DFT results

When WHg7As7P6 (R3) is calculated with DFT-HSE06, the calculated band gap is 0.38 eV. We ran DFT-r2SCAN on Sr2MgAlB3O9 (P63/m) and found that its shear modulus is 70 GPa and its Young's modulus is 179 GPa. When interstitial H in La3ScO6 (R-3) is calculated with derived from the study of a defect (r²SCAN, against HSE06's band edges), and from the study of self-trapping (r²SCAN, with the carrier's self-interaction removed), the cost of replacing a hole by a proton is -1.42 eV. When Sc3B5O12 (Pmna) is calculated with DFT-r2SCAN, the bulk modulus is 214 GPa. When Cs2TiTe3 (cesium titanium telluride) (Cmcm) is calculated with r²SCAN+rVV10, the formation energy is -1.15 eV per atom. We ran DD-r²SCANH on AlSiCN (P3m1) and found that its excess of the least direct gap over the band gap by DD-r2SCANH is 1.01 eV. When defect chalcopyrite CdAl2Se4 is calculated with DFT-r2SCAN, the density is 4.40 g/cm³, the energy above competing phases is -24 meV/atom and the cohesive energy is 3.60 eV/atom. In experiments on it, the density is 4.54 g/cm³ (tetragonal, chalcopyrite type, calculated from X-ray cell). We ran G0W0 with spin-orbit coupling on Ca3MgSnTe5 (R3m) and found that its calculated band gap is 1.95 eV. We ran DFT-HSE06 on Ca3CdO4 (C2/m) and found that its magnetic moment is 0.00 μB per atom. When GaZrS3Br (R-3) is calculated with DFT-HSE06, the calculated band gap is 1.63 eV. We ran DFT-r2SCAN on LiF (lithium fluoride) (P63/mmc) and found that its density is 2.70 g/cm³, its energy above competing phases is 23 meV/atom and its cohesive energy is 4.38 eV/atom. In the lab, LiF (Fm-3m) shows a cohesive energy of 4.45 eV per atom (from formation heats). In the lab, LiF (cubic, Fm-3m) shows a density of 2.64 g/cm³ (298 K). When TaW7 (Im-3m) is calculated with DFT-r2SCAN, the shear modulus is 144 GPa and the Young's modulus is 375 GPa. When Sc5Se6S2 (P21) is calculated with r²SCAN+rVV10, the calculated band gap is 0.00 eV. When the V_{O} defect in TlSr2TaO6 (thallium strontium tantalum oxide) (P21/c) is calculated with the study of a defect in DD-RSH-CAM (with r²SCAN's lattice and size correction), the defect's donor level by DD-RSH-CAM, below the conduction-band bottom is 2.01 eV and the defect's deepest level by DD-RSH-CAM, from the nearer band edge is 2.01 eV. We ran DFT-r2SCAN on Ta2O4(CO3) (P2/m) and found that its formation energy is -2.55 eV per atom. When SrPd3Ti4O12 (strontium palladium titanium oxide) (Im-3) is calculated with DFT-HSE06, the volume is 10.6 Å³ per atom. We ran r²SCAN+rVV10 on CsNb16Si4Te8Se8 (P4/m) and found that its formation energy is -0.89 eV per atom. When the V_{Cu}^× defect in Cu2GeTe2S (Imm2) (Cu-rich) is calculated with DFT-r2SCAN, the formation energy is 0.52 eV. We ran DFT-PBEsol on intermetallic Nb3GaAl8 (Immm) and found that its magnetic moment is 0.00 μB per atom. When CsNaTeOF6 (Cmc21) is calculated with DFT-r2SCAN, the density is 4.10 g/cm³, the energy above competing phases is 28 meV/atom and the cohesive energy is 3.59 eV/atom. We ran DFT-r2SCAN on Hf2AuC (hafnium gold carbide) (P4/nmm) and found that its volume is 16.1 Å³ per atom. When BaIrSb2 (Cmcm) is calculated with r²SCAN+rVV10, the density is 8.78 g/cm³, the energy above competing phases is -2 meV/atom, the cohesive energy is 4.61 eV/atom and the states at Fermi level is 0.38 per eV per atom. We ran DFT-r2SCAN on a (310) slab of CaNi4B4 (calcium nickel boride) (P42/n) (no spin) and found that its work function is 4.07 eV. When Ho3CuGeS7 (P63) is calculated with derived from HSE06, and from the study of doping limits (r²SCAN, against HSE06's band edges), the span between the two doping limits is 1.59 eV. We ran DFT-r2SCAN on intermetallic TaNbRe2 (Fm-3m) and found that its bulk modulus is 289 GPa. We ran r²SCAN+DMFT at 600 K with a fixed double counting, paramagnetic on Fe6CuAlC (iron copper aluminum carbide) (F-43m) (double counting: fixed, kelvin: 600) and found that its paramagnet's gap by DMFT is 0.0 eV. When Ba6SrPdSn8O24 (Amm2) is calculated with r²SCANh, the density is 7.01 g/cm³. We ran r²SCAN+U on cubic Sc2O3 (Ia-3) (no spin) and found that its volume is 11.9 Å³ per atom. As measured, Sc2O3 (Ia-3) has a volume of 11.92 Å³/atom (diffraction). We ran r²SCAN+rVV10 on LiMgMnIn14As16 (Fmm2) and found that its largest atomic moment is 4.00 μB, its magnetisation is 0.05 T, its size of the spin polarisation at Fermi level is 62 % and its lead of parallel spins over the best other order is 45 meV per magnetic atom. When ScNi4Sn (F-43m) is calculated with DFT-r2SCAN, the bulk modulus is 167 GPa. When a (100) slab of Co2Zn2B (cobalt zinc boride) (C2/m) is calculated with DFT (LDA), the work function is 4.50 eV. We ran DFT-r2SCAN on Gd2MgNiO6 (gadolinium magnesium nickel oxide) (P21/c) and found that its density is 7.53 g/cm³, its energy above competing phases is -21 meV/atom and its cohesive energy is 5.93 eV/atom.